{"formula": "BPS4", "sg": "I222", "case": "under biaxial strain of +3.6% in the (001) plane, other dimensions fixed", "xc": "HSE06@PBE", "calculated min. direct gap [eV]": 3.403, "measured": "unstrained BPS4 (alloy, Ibam): band gap = 3.3 eV (UV-vis-NIR spectroscopy)"}
{"formula": "tetragonal BaTiO3", "sg": "P4mm", "case": "+1.5% biaxial strain in the (001) plane, other dimensions held", "xc": "rigid-ion Morse (force field)", "remark": "doubtful", "E(ε) − E(0) [meV/atom]": 6.113, "average in-plane stress (σxx + σyy)/2 (tensile > 0) [GPa]": 4.890}
{"formula": "ZnCl2", "sg": "R-3m", "xc": "vdW-DF-C09", "elastic constant C33 [GPa]": 39.24, "elastic constant C44 [GPa]": 11.08, "νH": 0.267}
{"formula": "low quartz (SiO2)", "case": "-2% isotropic strain within the (0001) plane", "xc": "DFT (PBEsol)", "lattice strain Δd/d0 of the (0001) planes [%]": 0.377}